potassium nickel selenide KNi₂Se₂ in I4/mmm by DFT (PBEsol) → unit-cell parameter a 3.876 Å, unit-cell edge length c 12.81 Å, calculated density 5.428 g cm⁻³, average nearest-neighbor distance 2.542 Å, shortest nearest-neighbor distance 2.347 Å; vs expt.: a = 3.893, c = 13.316 Å (ThCr2Si2-type tetragonal, 15 K, neutron powder diffraction)
disilicon dinitride oxide, (110) film, ~14 Å thick, outermost N replaced by P by HSE06@PBE → computed direct gap E_g,dir 2.959 eV
In₃Al₂P₄Sb in Cm by HSE06@PBE → computed direct gap E_g,dir 1.064 eV
NbW intermetallic in Cmmm, (010) surface, 6.7 Å thick film by DFT-LDA → average nearest-neighbor distance 2.720 Å, film thickness (nucleus to nucleus) 4.567 Å, shortest nearest-neighbor distance 2.674 Å
cesium rubidium chloride CsRbCl₂ in P4/mmm, point defect Se_Cl, 1 of 16 replaced by DFT (PBEsol) → unit-cell parameter a 5.653 Å, unit-cell edge length c 4.023 Å, average distance from the dopant site to its 8 nearest neighbors 3.522 Å, per-atom volume change ΔV/V_0 1.073 %
TaWMo intermetallic in Fmm2, (100) surface, 6.4 Å thick film by DFT (PBEsol) → workfunction 4.12 eV
SnC in P63mc, In substituting for Sn (site 2 of 2), 1 in 16 by PBE+D3(BJ) → computed widest gap in the density of states around E_F 0.808 eV, computed gap between the highest occupied and lowest unoccupied levels 0.000 eV
InGaAlN3 in P3m1, neutral Al-on-Ga antisite (site 1 of 2), 36-atom cell, from the pure elements by r2SCAN meta-GGA (remark: doubtful: it includes the strain energy of another functional's geometry) → formation enthalpy -1.92 eV
Hf6C5 in C2/m, P substituting for C (site 3 of 3), 1 in 15 by DFT (PBEsol) → D(E) averaged from about 0.4 eV below to about 0.4 eV above E_F 0.251 states/eV per atom
rock salt nickel hydride, (001) surface, 11.2 Å thick film by WC (remark: doubtful: it includes the strain energy of another functional's geometry) → γ_surf 1.57 J m⁻²
WC-type tantalum nitride, (112̄0) surface, 5.9 Å thick film by SevenNet-0 (machine-learned potential) → γ_surf 2.06 J m⁻²
copper chromium fluoride CuCrF₄ in Cmmm by DFT (PBEsol) → D(E) averaged from about 0.2 eV below to about 0.2 eV above E_F 0.297 states/eV per atom, electron spin polarization in an energy window around E_F 99.06 %, maximum local spin moment 2.958 μB
L10 CoPt in P4/mmm, neutral Pt vacancy, 32-atom cell by DFT (PBEsol) → D(E) averaged from about 0.4 eV below to about 0.4 eV above E_F 1.194 states/eV per atom, electron spin polarization in an energy window around E_F -61.95 %, cell spin magnetic moment 36.73 μB, maximum local spin moment 1.990 μB
titanium dioxide-II in Pbcn, point defect N_O, 1 of 16 replaced by MACE-MPA-0 (machine-learned potential) → substitution energy 4.36 eV
platinum palladium silicide Pt₃PdSi₂ in Amm2 by r2SCAN meta-GGA → D(E) averaged from about 0.4 eV below to about 0.4 eV above E_F 0.176 states/eV per atom
Janus SnSSe in P3m1, sheet, 1 layer by r2SCAN+D3(BJ) (remark: doubtful) → EA 5.33 eV
Cd₅Hg₂SeTe₆ in Imm2, point defect P_Te (site 1 of 3), 1 of 12 replaced by MACE-MPA-0 (machine-learned potential) → substitution energy 0.97 eV
orthorhombic potassium niobate, neutral point defect V_O (6-fold site), cell size N_atoms = 30 by DFT (PBE) → largest host-atom relaxation distance 0.372 Å
GaN, (10-10) film, about 11 Å thick, with In for the outermost Ga by DFT (PBE) → EA 4.38 eV
cesium potassium rubidium sulfide Cs₂KRbS₆ in Cm, (010) surface, 7.6 Å thick film by DFT (PBEsol) → γ_surf 0.23 J m⁻²
HfZrCl8 in P2 by PBE+D3(BJ) → average distance d_avg from Hf to the 6 nearest atoms 2.477 Å, average distance d_avg from Zr to the 6 nearest atoms 2.502 Å
Cd₄SeS₃ in P4̄3m by revPBE+D3(BJ) → V/N 25.8 Å^3/atom
hafnium titanate in C2/m by MACE-MPA-0 (machine-learned potential) → V/N 13.0 Å^3/atom
Si₅C₃ in P4̄3m by DFT (PBE) → enthalpy of formation 0.17 eV atom⁻¹